Compound & Space group & Case & Method & K0 [GPa] & lab value \\
\hline
tetragonal FeRhCaP₂ & I4̄m2 & - & MACE-MPA-0 (machine-learned potential) & 71 & - \\
cubic CuZn₃O₄ & P4̄3m & - & DFT-PBEsol & 144 & - \\
orthorhombic Al₂Cu₂Co & Imm2 & - & PET-OMat-S (machine-learned potential) & 129 & - \\
IrRh2Fe3Co2 & Fmmm & - & MACE-MPA-0 (machine-learned potential) & 185 & - \\
cubic GaS & Fm3̄m & - & DFT-PBEsol & 83 & GaS (P63/mmc): bulk modulus 37 GPa \\
orthorhombic WN & Pnma & - & PET-OMAD-S (machine-learned potential) & 345 & WN (P-6m2): bulk modulus 342 GPa (powder, hydrostatic volume compression) \\
rhombohedral Ag₃PdSr₄ & R3̄m & - & DFT-PBEsol & 37 & - \\
rhombohedral Y₂SeH₄ & R3̄m & - & MACE-MPA-0 (machine-learned potential) & 75 & - \\
TaVN & P4/nmm & - & MACE-MPA-0 (machine-learned potential) & 270 & - \\
NpTe & Fm-3m & - & PET-OMat-S (machine-learned potential) & 59 & bulk modulus 62 GPa \\
monoclinic C₈H₂₄Al₂N₂ & P2₁/c & - & rVV10 & 10 & - \\
tetragonal Pd₄Ge & P4/nbm & - & PET-OMAD-S (machine-learned potential) & 169 & - \\
Cd4La3YPd8 & R-3m & - & PET-OMat-S (machine-learned potential) & 69 & - \\
ScAgNiGa & P63mc & - & PET-OMat-S (machine-learned potential) & 104 & - \\
monoclinic Al₄TeSe₅ & C2 & - & MACE-MPA-0 (machine-learned potential) & 68 & - \\
cubic PbRhTiLi & F4̄3m & on the lattice of LiZrRhPb & rVV10 & 75 & - \\
tetragonal SnCdTe₂ & P4/mmm & - & DFT-PBEsol & 52 & - \\
orthorhombic Ga₃AlAsBi₃ & Pmm2 & on the lattice of Ga3AlPBi3 & MACE-MPA-0 (machine-learned potential) & 52 & - \\
monoclinic HfSnSSe₃ & Pm & - & r2SCAN+rVV10 & 32 & - \\
tetragonal Ga₃Co₄Ni & P4/mmm & - & PET-OMat-S (machine-learned potential) & 172 & - \\
orthorhombic Cu₄Ni₃Ir & Cmm2 & - & DFT-r2SCAN & 201 & - \\
orthorhombic WMo₃Te₈ & Imm2 & - & rev-vdW-DF2 & 39 & - \\
TaGe & Fm-3m & - & AM05 & 165 & - \\
tetragonal CuNi₂Al₄Co & P4mm & - & DFT-r2SCAN & 165 & - \\
hexagonal InYCO & P6₃mc & - & SevenNet-l3i5 (machine-learned potential) & 111 & - \\
TaPd & P4/mmm & - & DFT-r2SCAN & 222 & - \\
cubic NiIr₇ & Fm3̄m & - & DFT-PBEsol & 364 & - \\
rhombohedral Ga₃NiMg₂ & R3̄m & - & SevenNet-l3i5 (machine-learned potential) & 82 & - \\
rhombohedral InCd₂SbO₆ & R3 & - & SevenNet-0+D3(BJ) (machine-learned potential) & 149 & - \\
orthorhombic AlGaCu₂Se₄ & Ama2 & - & PET-OMat-S (machine-learned potential) & 60 & - \\
rhombohedral LaFAt₂ & R3m & - & rev-vdW-DF2 & 26 & - \\
trigonal K₅CsSb₂ & P3m1 & - & DFT-r2SCAN & 12 & - \\